Calculated properties

VSb in P6/mmm; RPA@r²SCAN; enthalpy of formation -0.20 eV atom⁻¹
chalcopyrite magnesium silicon phosphide; r2SCAN meta-GGA; volume 20.8 Å^3/atom [observed: volume = 20.65 Å³/atom (diffraction)]